Computed values

epsilon-InSe [P-6m2] by HSE06+D3 (remark: without LO-TO splitting) → maximum zone-center phonon frequency (no LO-TO splitting) 230 1/cm; vs observed: highest zone-centre phonon = 226 cm⁻¹ (Raman scattering)
GaV5 [P2/m] by DFT (PBEsol) → volume 13.1 Å³ per atom
In4N2AsSb [Pmm2] by PET-OMAD-S (machine-learned potential) → Debye temperature (elastic) 221.6 K
NiSi [Pmmn] by r²SCAN+SOC → electronic density of states near the Fermi level (within about 0.2 eV) 0.213 states/eV per atom, Fermi velocity averaged over the Fermi surface 4.619 10⁵ m/s